Calculated properties

SCAN run on cubic YB₆ in No. 221 finished: P-wave velocity = 8.88 km/s, transverse sound velocity vt = 4.79 km/s, TD = 678 K [measured: Debye temperature 570 K (diffraction, x-ray)]
optB86b-vdW run on CsOH in Cmc21 finished: lattice constant a = 4.324 Å, b = 11.357 Å, lattice constant c = 4.415 Å
r²SCANh run on gamma-CuBr, at the r²SCAN equilibrium geometry finished: calculated electronic band gap = 1.80 eV [measured: optical gap 2.97 eV (the lowest exciton, extrapolated to 0 K)]
r²SCAN+rVV10 run on CaSnSiO5 in C2/c finished: cell volume per atom = 12.1 Å^3/atom [measured: volume 12.17 Å³/atom (diffraction)]
HSE06 run on orthorhombic HoFeO₃ in No. 62, at the r²SCAN equilibrium geometry (remark: on the structure from r²SCAN, of the electrons alone, at long wavelengths) finished: index of refraction = 2.23, birefringence magnitude = 0.0546 [measured: size of the birefringence 0.042 (orthorhombic perovskite, at 633 nm)]
r²SCAN run on RbCoF3 in Pm-3m (remark: with PBEsol+U's ε∞) finished: NAC-corrected ω_max at Γ = 466 cm-1
HSE06+D3 run on monoclinic BaTe₄O₉ in No. 15 finished: cell volume per atom = 16.2 Å^3/atom [measured: volume 16.88 Å³/atom (293 K, diffraction)]
PBEsol run on rocksalt SrO in No. 225 finished: formation enthalpy = -2.81 eV/atom [measured: formation enthalpy -141.1 kcal/mol (298 K)]
RPBE run on Pb3BiV3O12 in Cc finished: formation enthalpy = -1.87 eV/atom
optB88-vdW run on NiAs-type PtSn in P63/mmc finished: lattice constant a = 4.181 Å, lattice constant c = 5.526 Å [measured: a = 4.1, c = 5.43 Å (NiAs type, composition may deviate from nominal)]
BLYP run on t-Na₃PS₄ finished: formation enthalpy = -0.93 eV/atom
G₀W₀@HSE06 run on monoclinic Li₂In₂SiS₆ in No. 9, at the r²SCAN equilibrium geometry finished: calculated minimum vertical gap between the valence and conduction bands = 4.10 eV [measured: band gap 3.61 eV]
PBEsol run on monoclinic MnWO₄ in No. 13 finished: total (electronic + ionic) dielectric constant = 21.5 [measured: static permittivity 14.3 (298 K, eps22 component, 5-500 kHz)]
PBE+D3 run on K2S in Fm-3m finished: calculated minimum vertical gap between the valence and conduction bands = 2.68 eV
LAK run on alpha-Ti₃AlC₂ (remark: the same as without the splitting, since it is a metal in LAK) finished: NAC-corrected ω_max at Γ = 672 cm-1
r²SCANh run on tetragonal scheelite BiVO4 in I41/a finished: ε∞ = 6.05